Computed values

crystal, space group, system, theory, result, measured
BaSrHf₂O₆, No. 44, shear strain of +3.38% between the [100] and [010] directions, r2SCAN meta-GGA, E_strained − E_unstrained 4.568 meV/atom; shearing stress 3.195 GPa, -
Sc5Al3N8, R-3m, -, WC, calculated E_gap 0.37 eV, -
NiFe, No. 12, -0.75% (001) biaxial strain, DFT (PBEsol), length of lattice vector a 8.137 Å; unit-cell parameter b 2.459 Å; length of lattice vector c 4.346 Å; ρ_calc 8.873 g/cm3; mean nearest-neighbour (NN) spacing 2.407 Å; smallest first-neighbour distance of iron 2.407 Å, "unstrained NiFe (tetrataenite, P4/mmm): density 8.275 g/cm³ (calculated from cell)"
MnCo₃, No. 187, -, r2SCAN meta-GGA, N(E) within ~0.2 eV of E_F 0.712 states/eV per atom; average band velocity magnitude at E_F 3.045 10⁵ m/s; spin polarisation near the Fermi level -49.95 %; largest local spin magnetic moment μ_spin 3.127 μB, "Co0.75Mn0.25 (alloy, Fm-3m): ordered moment 0.6 μB (for Co, average moment)"
Li₂PdIn, No. 216, -, r2SCAN meta-GGA, volume per atom 16.0 A^3/atom, -
YSc₃GaN₅, No. 160, -, PET-OMat-S (machine-learned potential), G_H 89.42 GPa; modulus of elasticity (Hill average) 230.7 GPa; stiffness matrix element C11 346.6 GPa; stiffness matrix element C12 120.2 GPa; stiffness matrix element C13 83.52 GPa; stiffness matrix element C33 379.1 GPa, -
YAlO3, R32, -3% uniaxial strain along [0001], DFT-LDA, electron effective mass m* 0.49 m₀, -
PbSi₄C₄Sn, No. 156, -, DFT (PBE), N(E) within ~0.2 eV of E_F 0.184 states/eV per atom, -
In4Ga4P5As3, Cm, +1.6% uniaxial strain along [010], DFT (PBE), volume per atom 24.8 A^3/atom, -
Nb₃WMo₃, No. 160, +2% (0001) biaxial strain, PET-OMAD-S (machine-learned potential), volume per atom 17.2 A^3/atom, -
MoRuSi, No. 216, -, SevenNet-l3i5 (machine-learned potential), compression modulus 205 GPa, -
W₂SSe₃, No. 156, "ε_[11̄00] = +0.75%, uniaxial", rVV10, calculated lowest direct bandgap 1.133 eV, -